{"formula": "VAu3", "sg": "Pm-3m", "case": "on the lattice of VRh3", "xc": "OFR2", "computed band-gap energy [eV]": 0.00}
{"formula": "C10H6Cl2N2S2", "sg": "P-1", "case": "at p = 1 GPa", "xc": "r2SCAN+rVV10", "computed band-gap energy [eV]": 2.45}
{"formula": "LaCoNb2O7Br", "sg": "P4/mmm", "xc": "PBEsol+DMFT", "computed band-gap energy [eV]": 0.60}
{"formula": "platinum molybdenum oxide PtMoO4", "sg": "P2_12_12", "xc": "GGA-PBEsol", "computed band-gap energy [eV]": 0.00}
{"formula": "titanium vanadium chromium nitride TiV2CrN4", "sg": "Imma", "case": "Imma ordering, 62% unlike pairs", "xc": "HSE06 hybrid DFT", "remark": "doubtful", "computed band-gap energy [eV]": 0.00}
{"formula": "strontium copper oxide SrCu2O2", "sg": "I4_1/amd", "xc": "mBJ", "computed band-gap energy [eV]": 2.15, "experimental value": "band gap = 3.2 eV (p-type)"}
{"formula": "ordered Sn0.5Ge0.5S2", "sg": "P-42c", "case": "in the SnGeSe4 lattice", "xc": "HSE06 hybrid DFT", "computed band-gap energy [eV]": 2.26}
{"formula": "intermetallic MnFe", "sg": "Pmma", "xc": "HSE12", "computed band-gap energy [eV]": 0.00}
{"formula": "cubic ZrO2", "xc": "DFT-LDA", "computed band-gap energy [eV]": 3.19, "experimental value": "band gap = 5.8 eV (cubic fluorite, indirect)"}
{"formula": "intermetallic Ir7RhNi2", "sg": "P3m1", "case": "+1.5% [0001] uniaxial strain", "xc": "r2SCAN meta-GGA", "computed band-gap energy [eV]": 0.00}
{"formula": "PtCoO2 delafossite", "case": "+3% strain along [0001], no Poisson relaxation", "xc": "GGA-PBEsol", "computed band-gap energy [eV]": 0.00, "experimental value": "unstrained PtCoO2 (delafossite 3R, R-3m): band gap = 0 eV (metallic, no gap)"}
{"formula": "rhombohedral KNbO3", "xc": "GGA-PBEsol", "computed band-gap energy [eV]": 2.18}